Simulation summary

Al3 As1 N1 P1 (P3m1); PET-OMat-S (machine-learned potential); atomic volume: 18.0 Å³/atom
Mn3CrGeO7 (P63); PBE+U; maximum local spin moment: 4.500 μB
Cr3 Ga1 O1 (Pm-3m); SCAN; formation energy per atom: -0.24 eV/atom
Al1 Ga1 In2 Se6 (P-6m2); DFT-PBEsol; incompressibility: 65 GPa
Cd1 Ge1 Mg1 O6 Sn1 (R3), uniaxial strain ε = -1% along [1-100]; RPBE; CBM effective mass: 0.24 mₑ
La2RuAlO6 (P4/mmm), at 4 GPa; DFT-r2SCAN; DOS within ~0.2 eV of E_F: 0.216 states/eV per atom; spin polarisation near the Fermi level: -23.43 %
Al2 Lu1 O6 Sc1 (I-42m); DFT-r2SCAN; atomic volume: 9.6 Å³/atom
Pd1 Se4 W1 (P2/m); vdW-DF-cx; formation energy per atom: -0.19 eV/atom
Mg1 N1 Sb1 Si1 (P3m1); revPBE (remark: doubtful: the gap is so narrow that the bands may be inverted); orientationally averaged effective hole mass (harmonic average): 0.206 mₑ
SnSi3C4 (P3m1); DFT (LDA); theoretical VBM–CBM gap: 1.03 eV
As1 Ga3 O12 P2 (C2), under biaxial strain of +1.6% in the (001) plane, other dimensions fixed; DFT-PBEsol (remark: doubtful); orientationally averaged effective hole mass (harmonic average): 3.803 mₑ
Mg1 O4 Sn1 Zn1 (Imma), ε_biax = +1% in the (001) plane; DFT-PBEsol; atomic volume: 11.8 Å³/atom
cubic SbNa3 (Fm-3m); BLYP; CBM effective mass: 0.04 mₑ
B2 Fe1 Ni1 (Pmc2_1), ε_biax = +1.5% in the (001) plane; PET-MAD-S 1.6 (machine-learned potential); atomic volume: 7.9 Å³/atom
Cd1 Cl2, two-dimensional crystal; DFT-PBE; E_vac − E_CBM: 4.15 eV
Ge1 O8 Zr3 (Pmmm), uniaxial strain ε = +1% along [010]; DFT-PBE; atomic volume: 12.4 Å³/atom; vs measured: unstrained Ge1 O8 Zr3 (I-42m): volume = 10.91 Å³/atom (diffraction)
La1 Lu1 Ni2 O6 (Imm2), ferromagnetic (110) sheets with alternating magnetization; DFT-PBEsol; DOS within ~0.2 eV of E_F: 0.391 states/eV per atom; ΔE relative to the ferromagnetic (FM) start: 1.17 meV per Ni atom
GeSi2 (Imma); DFT-PBEsol; orientationally averaged effective hole mass (harmonic average): 0.171 mₑ
PbCaTi2O6 (R3m); MACE-MPA-0 (machine-learned potential); frequency of the lowest Γ-point optical mode (negative values denote imaginary frequencies): -140.5 cm⁻¹
C1 N2 Ta2 W1 (P3m1); DFT-PBEsol; ρ_calc: 15.32 g/cm3; average distance from each atom to its closest neighbor: 2.192 Å; a-axis lattice constant: 2.920 Å; lattice parameter c: 8.597 Å; average distance from the W site to its 6 nearest neighbors: 2.177 Å
Ni1 O6 Sc1 Sr3 (R-3c); DFT-r2SCAN; maximum local spin moment: 1.000 μB
Bi3Sb (Pm), +2.25% uniaxial strain along [001]; DFT-PBEsol; maximum first-shell bond length around antimony: 3.012 Å; mean transverse normal strain: -0.362 %
Ti2Ta2Ru5Ni (P4mm), -1.2% uniaxial strain along [100]; DFT-PBEsol; total magnetic moment per atom: 0.06 Bohr magnetons per atom
NaCsGeF6 (F-43m); HSE06@PBE; theoretical VBM–CBM gap: 8.21 eV